{"compound": "AlB2Li", "space_group": "#160", "method": "r2SCAN", "net magnetic moment μ [μB per atom]": 0.00}
{"compound": "B50Na2O18Si5", "space_group": "#1", "method": "r2SCAN+rVV10", "bulk modulus B [GPa]": 119}
{"compound": "CoEuGa5", "space_group": "#123", "method": "r2SCAN", "maximum on-site magnetic moment [μ_B]": 6.63, "magnetization [T]": 0.00, "abs(P(EF)) [%]": 0.0, "energetic preference for ferromagnetism over the lowest-lying alternative ordering [meV per magnetic atom]": -55}
{"compound": "InSe6Si2Tl", "space_group": "#43", "method": "r2SCAN+rVV10", "net magnetic moment μ [μB per atom]": 0.00}
{"compound": "La2Ni3Si5", "space_group": "#72", "method": "r2SCAN", "ΔHf [eV/atom]": -0.77}
{"compound": "BiPd6Te3", "space_group": "#12", "method": "r2SCAN", "ΔHf [eV/atom]": -0.33}
{"compound": "CrF4Rb2", "space_group": "#14", "method": "r2SCAN+U", "atomic volume [Å³ per atom]": 18.9}
{"compound": "ilmenite magnesium titanate", "method": "HSE06", "ΔHf [eV/atom]": -3.10, "observed": "formation enthalpy -1573 kJ/mol (geikielite, rhombohedral, 298 K)"}
{"compound": "Ba5Ni5F29", "space_group": "P1", "method": "r2SCAN+U", "ρ_calc [g/cm³]": 4.67, "E_hull (compound itself excluded from the hull) [meV per atom]": 32}
{"compound": "Be3Co4", "space_group": "#148", "method": "r2SCAN", "ΔHf [eV/atom]": -0.13}
{"compound": "B3ClO4", "space_group": "#4", "method": "r2SCAN+rVV10", "interchain Eb [meV/Å]": 121, "dispersion-uncorrected chain binding energy Eb [meV/Å]": 53}
{"compound": "gallium(III) sulfide", "space_group": "#160", "method": "r2SCAN", "wavenumber of the strongest IR band [1/cm]": 251, "IR intensity of the strongest mode [km/mol per formula unit]": 808, "total integrated infrared absorption intensity per unit volume [km/mol per Å³]": 16.65, "ratio of strongest-line to total infrared intensity (I_max/I_tot) [%]": 47, "highest zone-centre vibrational wavenumber excluding the longitudinal-optical (LO) shift [1/cm]": 429, "observed": "Ga2S3 (Cc): highest zone-centre phonon 411 cm⁻¹ (powder, infrared spectroscopy)"}
{"compound": "Bi2NaO6V", "space_group": "#4", "method": "r2SCAN", "ρ_calc [g/cm³]": 6.54, "cohesive energy per atom [eV/atom]": 4.66}
{"compound": "sodium silicide", "space_group": "#218", "method": "DD-r2SCANH", "bandgap difference (lowest direct − fundamental, DD-r2SCANH) [eV]": 0.03}
{"compound": "CdCrF4", "space_group": "#140", "method": "r2SCAN+U", "remark": "the magnetic order is undecided", "maximum on-site magnetic moment [μ_B]": 3.09, "magnetization [T]": 0.61, "energetic preference for ferromagnetism over the lowest-lying alternative ordering [meV per magnetic atom]": 0.0}
{"compound": "Hg2MoP2S2", "space_group": "#156", "method": "r2SCAN+rVV10", "G [GPa]": 19.5, "E [GPa]": 50.7}
{"compound": "CuTi3", "space_group": "#123", "method": "PBE", "net magnetic moment μ [μB per atom]": 0.00}
{"compound": "Co3(SeO4)(OH)5", "space_group": "Cm", "method": "HSE06", "electronic band gap at the HSE06 level [eV]": 3.61}
{"compound": "iron dioxide", "space_group": "#122", "method": "r2SCAN+U", "maximum on-site magnetic moment [μ_B]": 2.98, "magnetization [T]": 0.00, "energetic preference for ferromagnetism over the lowest-lying alternative ordering [meV per magnetic atom]": -148}
{"compound": "c-sodium tetraselenophosphate", "method": "r2SCAN+rVV10", "atomic volume [Å³ per atom]": 23.7}
{"compound": "LuScNi4", "space_group": "F-43m", "method": "r2SCAN", "ΔHf [eV/atom]": -0.47}
{"compound": "BiO8ScV2", "space_group": "#119", "method": "HSE06", "calculated Eg [eV]": 3.40}
{"compound": "EuIO2Sb", "space_group": "#63", "method": "r2SCAN", "ρ_calc [g/cm³]": 6.57, "E_hull (compound itself excluded from the hull) [meV per atom]": 0, "cohesive energy per atom [eV/atom]": 4.35}
{"compound": "Pb4SeS3", "space_group": "R-3m", "method": "r2SCAN+rVV10", "net magnetic moment μ [μB per atom]": 0.00}